We ran PBEsol on Sn₂Fe₃Mo₃ [Amm2] and found that its magnetic moment is 0.9 Bohr magnetons per atom.
We ran RPBE on MoPbS₄ [Cmmm] and found that its magnetic moment is 0.1 Bohr magnetons per atom.
When a 2D sheet of WSSe (in-plane εxx = εyy = +0.75%) is calculated with PBEsol, the mean NN distance is 2.448 Å, the separation of the outermost nuclei along the surface normal is 3.225 Å, the minimum first-shell coordination distance d_min of S is 2.410 Å and the longest S bond length in the first coordination shell is 2.410 Å.
When 6H-ZnS [P63mc] is calculated with Stillinger-Weber (force field), the average volume per atom is 20 A^3/atom. In experiments on ZnS (10-layer polytype, P63mc), the volume is 19.76 Å³/atom (diffraction).
We ran r2SCAN on InBPAs [Pmm2] (remark: doubtful) and found that its density of states within about 0.2 eV of the Fermi energy is 0.020 states/eV per atom.
When rock-salt InSb (+1% uniaxial strain parallel to [111]) is calculated with PW91 (remark: doubtful: the k-mesh, or the interpolation on it, may be too coarse), the density of states within about 0.2 eV of the Fermi energy is 0.618 states/eV per atom and the mean Fermi velocity ⟨vF⟩ is 9.941 10⁵ m/s.
When Sn₃CuO₄ [P4mm] (-1.6% (001) biaxial strain) is calculated with PBE+D3(BJ), the density of states within about 0.2 eV of the Fermi energy is 0.207 states/eV per atom, the E_strain is 5.436 meV per atom and the mean in-plane stress (negative in compression) is -3.280 GPa.
When InAl2P2As [P3m1] is calculated with LDA, the shear sound speed (polycrystalline) is 3.262 km s⁻¹ and the θD from elastic constants is 384.1 K.
When RuNbB [P6̄2m] (+1.5% uniaxial strain parallel to [112̄0]) is calculated with PET-OMat-S (machine-learned potential), the average volume per atom is 12 A^3/atom.
When CoFeB₂ [Pmn2₁] is calculated with PBE, the lattice parameter along the a axis is 2.991 Å, the cell length b is 5.314 Å, the cell parameter along the c axis is 3.960 Å, the crystal density is 7.196 g cm⁻³, the mean NN distance is 1.960 Å and the minimum first-shell coordination distance d_min of Co is 2.093 Å.
We ran PBE on InPd₄Ge [P6̄m2] and found that its calculated Eg is 0.0 eV.
When WVS3Se [P3m1] (+1% uniaxial strain along [11-20]) is calculated with HSE03, the magnetic moment is 0.2 Bohr magnetons per atom.
When CuNbWO6 [R3] is calculated with SevenNet-0 (machine-learned potential) (remark: without LO-TO splitting), the ω_max(Γ) is 885 1/cm.
When Ni₂PdFe [Pmm2] (+0.75% shear deformation between [010] and [100]) is calculated with PET-OMat-S (machine-learned potential), the E_strain is 0.242 meV per atom and the tangential stress is 0.846 GPa.
We ran rev-vdW-DF2 on SnZr₂WTe₈ [Pm] (P = 4 GPa) and found that its lattice parameter along the a axis is 7.009 Å, its cell length b is 3.700 Å, its cell parameter along the c axis is 12.88 Å, its crystal density is 7.640 g cm⁻³, its mean NN distance is 2.802 Å and its Zr-site bond length averaged over the 8 nearest neighbours is 3.084 Å.
When Na3AsS4 [P-421c] (on the lattice of Na3AsSe4) is calculated with PBE, the electron effective mass m* is 0.76 m0.